Computed values

Sm<sub>2</sub>CoMnO<sub>6</sub> (P2<sub>1</sub>/c, #14), temperature: 300 by Boltzmann equation in PET-OMat, on a structure that the potential relaxed and DFT didn't => phonon ⟨Γ/ω⟩ at room temperature (MLIP, BTE) 2.22 %, MLIP-BTE fraction of phonon thermal conductivity arising from intermode tunneling at room temperature 8.19 %, fraction of the scattering of heat-carrying phonons arising from four-phonon (4ph) processes at room temperature in a Boltzmann transport calculation with a machine learning interatomic potential (MLIP) 3.9 %, phonon mean free path at 50% cumulative lattice thermal conductivity at room temperature (BTE, machine-learning potential) 39.4 nm
Sr<sub>3</sub>Sn<sub>2</sub>O<sub>7</sub> (Cmcm, #63) by DFT-r2SCAN => E<sub>f</sub> -2.6 eV per atom
otavite (CdCO<sub>3</sub>) by r²SCAN+rVV10 => magnetization M 0.0 μ_B/atom
stannite-type Cu₂HgSnTe₄ by DFT-PBEsol => B<sub>0</sub> 51 GPa
Ba2PaO4 (Pbam), (210) surface by DFT-r2SCAN => γ<sub>surf</sub> 0.7 J/m²
BaSr<sub>3</sub>O<sub>4</sub> (Pm-3m, #221) by DFT-HSE06 => theoretical smallest direct gap 3.90 eV
CoAsS (Pmn21) by DFT-HSE06 => κ<sub>L</sub> along a at room temperature (HSE06, BTE) 59.15 W/m-K, HSE06 phonon thermal conductivity in the b direction at room temperature from Boltzmann transport theory 46.77 W/m-K, BTE-predicted c-direction phonon thermal conductivity κ<sub>ph</sub> at room temperature in HSE06 53.46 W/m-K, Λ at κ<sub>cum</sub>/κ<sub>L</sub> = 0.5 (HSE06 phonon BTE, 300 K) 117.5 nm, mean phonon thermal conductivity κ<sub>ph</sub> at room temperature for isotopically pure material (Boltzmann transport, HSE06) 53.65 W/m-K, four-phonon scattering rate normalized to the total rate for heat-carrying phonons at room temperature (BTE at the HSE06 level) 2.9 %
Zn2As2O7 (C2/m) by DFT-r2SCAN => mean atomic volume 12 A^3/atom; vs expt.: Zn2As2O7 (C2/c): volume 12.13 Å³/atom (240 K, diffraction)
LiTlNiF6 (P42nm) by r²SCAN+U => shear modulus μ 26 GPa, elastic modulus 70 GPa
Hf3ZnN (Cmcm) by DFT-r2SCAN => mean atomic volume 16 A^3/atom
β-Al<sub>2</sub>TiO<sub>5</sub> (Cmcm, #63) by r²SCAN, at 300 K with vibrations => V(300 K) from r2SCAN with phonon contributions 10.27 A^3/atom
ThTaN<sub>3</sub> (Pnma, #62) by DFT-r2SCAN => mean atomic volume 13 A^3/atom